First-principles data

At the r2SCAN level, UAg2CaS4 in Cm shows a mh* along b of 3.0 m₀ and a mh* (∥ c) of 3.5 m₀.
According to r2SCAN, ZnCoTi4 in P4/mmm has an electric field gradient (EFG) Vzz at cobalt nuclei of -1.46 ×10²¹ V/m², an EFG asymmetry parameter η at the Co site of 0.00, an abs(CQ) for Co of 14.8 MHz, a highest nuclear quadrupole resonance frequency of cobalt of 3.17 MHz, an electric field gradient (EFG) Vzz at zinc nuclei of -1.90 ×10²¹ V/m² and an EFG asymmetry parameter η at the Zn site of 0.00.
According to r2SCAN, Ni3MgN in Pm-3m has a reflectance trough wavelength of 520 nm and a reflectivity at the dip of 36 %.
At the r2SCAN+rVV10 level, C12H22CdCl2N4S2 in P-1 shows an occupation n_2p per N atom of 3.7, a nitrogen 2p band centre (filled states only, valence band top at zero) of -5.18 eV, an occupation n_1s per H atom of 0.7, a hydrogen 1s band centre (filled states only, valence band top at zero) of -5.38 eV, an occupation n_4d per Cd atom of 10 and a cadmium 4d band centre (filled states only, valence band top at zero) of -6.95 eV.
At the r2SCAN level, InZnTiZr in P4mm shows an abs(CQ) for Ti of 4.79 MHz, a highest nuclear quadrupole resonance frequency of titanium of 1.03 MHz, an electric field gradient (EFG) Vzz at zinc nuclei of -4.98 ×10²¹ V/m², an EFG asymmetry parameter η at the Zn site of 0.00, an abs(CQ) for Zn of 14.7 MHz and a highest nuclear quadrupole resonance frequency of zinc of 4.41 MHz.
At the r2SCAN level, AuRbF6 in R-3m shows a mh (∥ ab) of 4.5 m₀ and a mh* (∥ c) of 10 m₀.
At the r2SCAN level, AuPt2B in R-3m shows an imaginary part of the interband dielectric function at 0.5 eV of 2.6, an imaginary part of the interband dielectric function at 0.75 eV of 2.7, an imaginary part of the interband dielectric function at 1 eV of 14, an imaginary part of the interband dielectric function at 1.25 eV of 43, an imaginary part of the interband dielectric function at 1.5 eV of 39 and an imaginary part of the interband dielectric function at 2 eV of 23.
At the r2SCAN level, ruthenium arsenide in Pnma shows a plasma energy of 1.90 eV, a r.m.s. Fermi speed of 3.49 ×10⁵ m/s, a λ × ρ0 of 53.6 ×10⁻¹⁶ Ω m², a lowest Drude plasma frequency of 1.55 eV, a maximum plasma energy ħω_p of 2.26 eV and a ρ0λ along the best axis of 44.3 ×10⁻¹⁶ Ω m².
At the r2SCAN+rVV10 level, C16H12I2MnN8 in C2/c shows an electric field gradient (EFG) Vzz at manganese nuclei of -0.54 ×10²¹ V/m², an EFG asymmetry parameter η at the Mn site of 0.56, an abs(CQ) for Mn of 4.34 MHz, a highest nuclear quadrupole resonance frequency of manganese of 1.23 MHz, an electric field gradient (EFG) Vzz at iodine nuclei of 17.2 ×10²¹ V/m² and an EFG asymmetry parameter η at the I site of 0.18.
At the r2SCAN level, ytterbium aluminum garnet in Ia-3d shows an atomic volume of 10.6 Å3/atom. Experimentally, Yb3Al5O12 (Ia-3d) has a volume of 10.61 Å³/atom (293 K, diffraction).
At the r2SCAN level, Ga2Ta3Hf in Fmm2 shows a N(EF) with SOC of 0.52 per eV per atom.
According to r2SCAN+rVV10, SnBi4S7 in P2_1/m has a density-of-states mass md* for holes of 0.65 m₀, a valence-band effective DOS at 300 K of 1.3e+19 per cm³ and a splitting of the top two valence bands of 0.33 eV.
According to r2SCAN+U, Co3NiLa4O12 in P-1 has an electric field gradient (EFG) Vzz at nickel nuclei of -2.09 ×10²¹ V/m², an EFG asymmetry parameter η at the Ni site of 0.83, an abs(CQ) for Ni of 8.20 MHz and a highest nuclear quadrupole resonance frequency of nickel of 4.54 MHz.
At the r2SCAN+rVV10 level, BiBa4AsO in Cmcm shows a 44 component of the elastic stiffness tensor in Voigt notation of 13.0 GPa, a 55 component of the elastic stiffness tensor in Voigt notation of 28.7 GPa and a 66 component of the elastic stiffness tensor in Voigt notation of 19.1 GPa.
According to r2SCAN+rVV10, NHS2O4Cl2 in P2_1/c has a hole eff. mass (4° from a) of 3.2 m₀ and a mh* along b of 38 m₀.
According to r2SCAN+rVV10, TbCeSe2S in Cmcm has a minimum terbium–sulfur bond distance d_min of 2.69 Å, a minimum cerium–sulfur bond distance d_min of 2.82 Å and a minimum terbium–selenium bond distance d_min of 2.86 Å.
According to r2SCAN, Hf4SiC2As in P-6m2 has a Bader volume averaged over Hf sites of 12.7 Å3, a Bader volume averaged over Si sites of 23.2 Å3, a Bader volume averaged over C sites of 14.4 Å3 and a Bader volume averaged over As sites of 22.2 Å3.
At the r2SCAN level, RhRuO4 in Cmmm shows a plasma energy of 1.92 eV, a r.m.s. Fermi speed of 2.58 ×10⁵ m/s, a λ × ρ0 of 40.2 ×10⁻¹⁶ Ω m², a lowest Drude plasma frequency of 1.19 eV, a maximum plasma energy ħω_p of 2.77 eV and a ρ0λ along the best axis of 25.3 ×10⁻¹⁶ Ω m².
At the r2SCAN level, Hf6BP2 in P-62m shows an imaginary part of the interband dielectric function at 0.5 eV of 38, an imaginary part of the interband dielectric function at 0.75 eV of 30, an imaginary part of the interband dielectric function at 1 eV of 23, an imaginary part of the interband dielectric function at 1.25 eV of 25, an imaginary part of the interband dielectric function at 1.5 eV of 29 and an imaginary part of the interband dielectric function at 2 eV of 31.
At the r2SCAN+U level, Ba2LaCu3O6 in P4/mmm shows a calculated E_gap of 0.70 eV.
According to r2SCAN, La8ScIn2 in Immm has an average La Bader charge of 0.47 e, an average Sc Bader charge of -0.17 e and an average In Bader charge of -1.78 e.
At the r2SCAN level, InRhSr2Ba in P4/mmm shows a G of 16.3 GPa, an E-modulus of 41.5 GPa, a ν of 0.27, a ρ of 4.91 g/cc, an incompressibility K of 30.1 GPa and a Ranganathan–Ostoja-Starzewski anisotropy index of 1.3.
According to r2SCAN+rVV10, SiAsSe3 in R-3 has a mh (∥ ab) of 1.5 m₀ and a mh* (∥ c) of 0.34 m₀.
According to r2SCAN, V3Th2KO12 in C2/c has a ΔHf of -3.12 eV per atom.